DFT results

Formula  Symmetry  Case  Theory  Remark  Result  expt.
W2Mn4GeSi  P4/mmm  -  HSE12  -  DOS near EF (about ±0.2 eV) 0.099 states/eV per atom; arithmetic mean of the Voigt and Reuss shear moduli 145.2 GPa; isotropic Young's modulus in the Voigt–Reuss–Hill (VRH) scheme 373.1 GPa; C11 505.1 GPa; C12 207.6 GPa; C13 156.5 GPa  -
Ta2MoPd9  P4/mmm  +1.2% (001) biaxial strain  EAM (force field)  -  V/N 15.6 Å³/atom  -
Cr3Si-type Mo3Al  -  +0.75% (111) biaxial strain  r2SCAN meta-GGA  -  total energy per atom referenced to zero strain 2.013 meV per atom; direction-averaged in-plane stress σip (positive for tension) 2.983 GPa  -
YZnIn  P63/mmc  -  DFT (PBEsol)  -  heat of formation -0.49 eV per atom  -
C10O10Re2  C2/c  -  r2SCAN+rVV10  doubtful  hole conductivity effective mass (directional harmonic mean) 4.002 m0  -
CaFeTeO6  P312  magnetic moments in a 120° spiral  DFT (PBEsol)  doubtful  energy relative to the FM-initialized state 5.520 meV per Fe atom  -
α-MoGe2  -  -  r2SCAN meta-GGA  -  bulk modulus K 172 GPa  -
IrRh2Pt12  I4/m  at 20 GPa  DFT (PBEsol)  -  DOS near EF (about ±0.4 eV) 1.406 states/eV per atom  -
PdAu4  Immm  -  PET-OMAD-S (machine-learned potential)  -  V/N 16.4 Å³/atom  -
Zr4PbC2Se  P-6m2  in the unit cell of Zr4SnC2Se  MACE-MPA-0 (machine-learned potential)  -  C44 80.11 GPa; isotropic Poisson ratio (VRH) 0.278; isotropic aggregate VP 5.661 km s⁻¹; transverse sound velocity vt of the polycrystalline aggregate 3.141 km s⁻¹; Debye temperature (elastic) 402.8 K  -
Ti2Ag  I4/mmm  -1.5% uniaxial strain parallel to [001]  mBEEF  -  V/N 16.9 Å³/atom  -
tetragonal PtS  -  -1.5% (001) biaxial strain  PET-OMAD-S (machine-learned potential)  -  frequency of the lowest Γ-point optical mode (negative values denote imaginary frequencies) 104.3 1/cm  -
Ba6MoWO12  R-3  +1% (10-10) biaxial strain  DFT (PBEsol)  doubtful  hole conductivity effective mass (directional harmonic mean) 3.950 m0  -
KLiNb2Se6  R3  -  SevenNet-0 (machine-learned potential)  -  frequency of the lowest Γ-point optical mode (negative values denote imaginary frequencies) 33.86 1/cm  -
MgTcF6  R-3  -  DFT (PBEsol)  -  heat of formation -2.53 eV per atom  -
ZrCoNiZn  F222  -1.5% (110) biaxial strain  PET-OMat-S (machine-learned potential)  doubtful: it relaxed to a cell whose proportions differ from the given one's by over 8%  V/N 14.0 Å³/atom  -
LiFeC2O6  R-3  -  PET-OMat-S (machine-learned potential)  not the ground state  bulk modulus K 71 GPa  -
W5Al2CN2  R-3m  -  HSE06 hybrid DFT  doubtful: it includes the strain energy of another functional's geometry  heat of formation 0.09 eV per atom  -
TiCu2Zn  P4/mmm  -  HSE06 hybrid DFT  -  DOS near EF (about ±0.2 eV) 0.656 states/eV per atom; average Fermi velocity 5.091 10⁵ m/s  -
CoNi3  P4/nmm  -  HSE06 hybrid DFT  doubtful: the cell isn't fully relaxed  heat of formation -0.04 eV per atom  -
Pt2Si  Fm-3m  -  DFT (PBEsol)  -  DOS near EF (about ±0.2 eV) 0.577 states/eV per atom; average Fermi velocity 5.053 10⁵ m/s  -
RbMgAs  P4/nmm  in the unit cell of RbMgSb  HSE06 hybrid DFT  -  calculated energy band gap 1.17 eV  -
In5GaSb6  C222  +2% (010) biaxial strain  DFT (PBEsol)  -  total energy per atom referenced to zero strain 4.537 meV per atom; direction-averaged in-plane stress σip (positive for tension) 1.111 GPa  -
LiNi5  Cmmm  -  r2SCAN meta-GGA  -  V/N 10.5 Å³/atom  -
Cs3H2F  I4/mmm  -  DFT-LDA  -  hole conductivity effective mass (directional harmonic mean) 0.827 m0; median optical excitation energy 7.520 eV  -
SrPtS2O  Cmcm  -  r2SCAN+rVV10  -  V/N 19.4 Å³/atom  -
VCu3  P4/mmm  -  HSE06 hybrid DFT  -  V/N 12.2 Å³/atom  -
K2CP2  C2/m  -  HSE06 hybrid DFT  -  calculated Eg^dir 2.481 eV; hole conductivity effective mass (directional harmonic mean) 1.505 m0  -
Mg2NF  I41/amd  -  DFT (PBEsol)  -  V/N 10.9 Å³/atom  volume = 11.00 Å³/atom (diffraction)
W4Ru2CoCu  Amm2  -2% uniaxial strain along [001]  DFT (PBEsol)  -  DOS near EF (about ±0.2 eV) 0.719 states/eV per atom; uniaxial tensile stress (negative in compression) -6.037 GPa  -
CaPb3  Pm-3m  -  MS2  doubtful  DOS near EF (about ±0.2 eV) 0.507 states/eV per atom; average Fermi velocity 4.933 10⁵ m/s  -
Cr3Fe5  Cmmm  -1% (001) biaxial strain  PBEsol+DMFT  -  largest local d moment surviving at long times in the paramagnet 0.529 μ_B; largest instantaneous d-shell magnetic moment 1.997 μ_B; m*/m_band 1.660  -